Calculated properties

When trigonal VTiSiC3 (P3m1) (shear strain of +2.4% between the [11-20] and [1-100] directions) is calculated with DFT (PBEsol) (remark: without LO-TO splitting), the highest-frequency Γ mode without LO–TO splitting is 781 cm^-1.

When orthorhombic TaNbGe (Fmmm) (-2% strain applied along the [001] axis) is calculated with HSE06 hybrid DFT (remark: without LO-TO splitting), the highest-frequency Γ mode without LO–TO splitting is 321 cm^-1.

When cubic Ti3Sn (Pm-3m) (+1% strain along [111], no Poisson relaxation) is calculated with DFT (PBEsol) (remark: without LO-TO splitting), the highest-frequency Γ mode without LO–TO splitting is 247 cm^-1.

When tetragonal Ba2Eu2InGa3Al4 (I4mm) is calculated with r2SCAN meta-GGA (remark: without LO-TO splitting), the highest-frequency Γ mode without LO–TO splitting is 267 cm^-1.

We ran MACE-MPA-0 (machine-learned potential) on orthorhombic Hf3Ni6Zn2Ga (Immm) (remark: without LO-TO splitting) and found that its highest-frequency Γ mode without LO–TO splitting is 195 cm^-1.

When trigonal KAsS2 (P-3m1) is calculated with DFT-LDA (remark: without LO-TO splitting), the highest-frequency Γ mode without LO–TO splitting is 287 cm^-1.

We ran HSE06 hybrid DFT on InTeS (Cmcm) (remark: without LO-TO splitting) and found that its highest-frequency Γ mode without LO–TO splitting is 251 cm^-1.

When tetragonal Al3PAs2 (I-4m2) (+1.6% isotropic strain within the (110) plane) is calculated with PET-OMat-S+D3(BJ) (machine-learned potential) (remark: without LO-TO splitting), the highest-frequency Γ mode without LO–TO splitting is 429 cm^-1.

When Ba2SrSnO (P4/mmm) is calculated with r2SCAN meta-GGA (remark: without LO-TO splitting), the highest-frequency Γ mode without LO–TO splitting is 209 cm^-1.

We ran r2SCAN meta-GGA on cubic BaSrFe2S6 (Fm-3m) (remark: doubtful; without LO-TO splitting) and found that its highest-frequency Γ mode without LO–TO splitting is 322 cm^-1.

Measurements on CS2 (Cmce) find a highest zone-centre phonon of 1530 cm⁻¹ (ATR infrared). We ran r2SCAN+D3(BJ) on monoclinic CS2 (carbon disulfide) (C2/c) (remark: without LO-TO splitting) and found that its highest-frequency Γ mode without LO–TO splitting is 1538 cm^-1.

We ran DFT (PBEsol) on trigonal Hf6CNO (P312) (remark: without LO-TO splitting) and found that its highest-frequency Γ mode without LO–TO splitting is 615 cm^-1.

When Al3InSi2O10 (Pnn2) is calculated with DFT (PBEsol) (remark: without LO-TO splitting), the highest-frequency Γ mode without LO–TO splitting is 1020 cm^-1.

We ran DFT (PBEsol) on monoclinic GaAlSSe2 (Cc) (-3% isotropic strain within the (001) plane) (remark: without LO-TO splitting) and found that its highest-frequency Γ mode without LO–TO splitting is 480 cm^-1.

We ran rVV10 on 1T-VSe2 (P-3m1) (-1% uniaxial strain along [0001]) (remark: without LO-TO splitting) and found that its highest-frequency Γ mode without LO–TO splitting is 307 cm^-1.

When argyrodite Li6PO5Cl is calculated with SOGGA (remark: without LO-TO splitting), the highest-frequency Γ mode without LO–TO splitting is 1016 cm^-1.